compound & space group & case & theory & remark & result & experiment \\
\hline
Ru$_2$Co$_2$Ni & P2/m & -3% (001) biaxial strain, out-of-plane dimension fixed & r²SCAN & without LO-TO splitting & top optical phonon 305 cm-1 & - \\
Sr$_3$LaY$_3$O$_9$ & R3 & keeping the Ba$_3$LaY$_3$O$_9$ lattice & r²SCAN & - & mean distance to the nearest neighbour 2.324 Å; mean distance from the Sr site to its first shell of neighbours 2.683 Å & - \\
ScTaN2O & Ima2 & - & MACE-MPA-0 (machine-learned potential) & doubtful & lowest optical phonon at the zone centre (negative if imaginary) -124.1 cm⁻¹ & - \\
Sr$_2$YAgSe$_4$ & P2/m & - & SevenNet-l3i5 (machine-learned potential) & - & volume 27.7 Å³/atom & - \\
Ba$_2$CaGeTe$_4$ & P2/m & - & SevenNet-l3i5 (machine-learned potential) & - & lowest optical phonon at the zone centre (negative if imaginary) -47.86 cm⁻¹ & - \\
ordered In$_{0.2}$Ga$_{0.6}$Al$_{0.2}$N & Imm2 & - & PET-OMat-S (machine-learned potential) & - & lowest optical phonon at the zone centre (negative if imaginary) 99.16 cm⁻¹; mean lattice thermal conductivity at 300 K 61.07 W/(m K); mean lattice thermal conductivity at 300 K with a single isotope of each element 65.44 W/(m K) & - \\
RuAl$_2$ & Cmcm & - & r²SCAN & - & density 6.248 g/cm³; mean distance to the nearest neighbour 2.568 Å; lattice constant a 3.142 Å; lattice constant b 12.67 Å; lattice constant c 4.139 Å; shortest distance from Ru to another atom 2.548 Å & RuAl2 (Fddd): density 6.206 g/cm³ (X-ray) \\
TiCoGe & P6$_3$/mmc & keeping the MnCoGe lattice & r²SCAN & - & mean distance to the nearest neighbour 2.453 Å; mean distance from the Ti site to its 14 nearest neighbours 2.694 Å & - \\
Mg3ZnS4 & R-3m & - & GGA-PBEsol & - & mean electron mass 0.33 m_e & - \\
Mo2RhNi & Pmmm & - & BEEF-vdW & without LO-TO splitting & top optical phonon 234 cm-1 & - \\
Cs$_2$GeCl$_4$Br$_2$ & I4/mmm & - & r²SCAN & - & volume 32.3 Å³/atom & - \\
Mg$_2$SiO$_4$ & I-42d & - & r²SCAN & - & volume 11.1 Å³/atom & Mg2SiO4 (Pnma): volume 10.37 Å³/atom (295 K, diffraction) \\
BaFe$_2$PAs & I4mm & -1.5% strain applied along the [100] axis & HSE & - & calculated band gap 0.00 eV & - \\
YWB$_4$ & P6/mmm & - & PET-OMat-S (machine-learned potential) & - & energy of formation -0.45 eV/atom & - \\
MgSbO$_2$F & P2$_1$/m & +2% strain applied along the [001] axis & r2SCAN+rVV10 & - & volume 13.1 Å³/atom & - \\
MnIn & P4/mmm & - & GGA-PBEsol & without LO-TO splitting & top optical phonon 226 cm-1 & - \\
Pt$_4$ZnGe$_2$ & P4/mmm & - & GGA-PBEsol & - & volume 15.4 Å³/atom & - \\
AgGaSeTe & Cc & - & r²SCAN & - & energy of formation -0.43 eV/atom & - \\
Nb$_3$IrPt$_2$ & P4/mmm & - & GGA-PBEsol & - & density of states within about 0.2 eV of the Fermi level 0.658 states/eV per atom; shear modulus (Hill average) 126.7 GPa; Young's modulus (Hill average) 327.4 GPa; elastic constant C11 481.1 GPa; elastic constant C12 113.8 GPa; elastic constant C13 177.3 GPa & - \\
Na$_2$CdGeTe$_2$Se$_2$ & C2 & - & r²SCAN & - & lowest optical phonon at the zone centre (negative if imaginary) 49.95 cm⁻¹ & - \\
Hf2CGe & R3m & - & r²SCAN & - & density 11.55 g/cm³; mean distance to the nearest neighbour 2.414 Å; lattice constant a 3.273 Å; lattice constant c 20.54 Å; mean distance from the Ge site to its 13 nearest neighbours 3.104 Å & - \\
hexagonal FeGe & P6/mmm & (10-10) in-plane biaxial strain of -3% & r2SCAN-L & - & net moment 0.71 μB/atom & unstrained FeGe (cubic B20, P213): saturation moment per atom 0.5 μB \\
InAl$_3$Ga$_2$N$_6$ & Cm & (001) in-plane biaxial strain of -3% & GGA-PBEsol & - & static permittivity 9.5 & - \\
Cr4Ru & I4/m & +2% biaxial strain in the (001) plane & GGA-PBEsol & - & lowest optical phonon at the zone centre (negative if imaginary) 141.4 cm⁻¹ & - \\